{"compound": "RbLiCdO2", "space_group": "C2/m", "method": "HISS", "calculated smallest direct gap [eV]": 3.376}
{"compound": "tetragonal BiNbO4", "space_group": "I41/a, No. 88", "method": "HSE06", "calculated band gap [eV]": 4.12, "measured": "BiNbO4 (Pnna): optical gap = 3.08 eV (at an unstated temperature, by diffuse reflectance, on a polycrystal)"}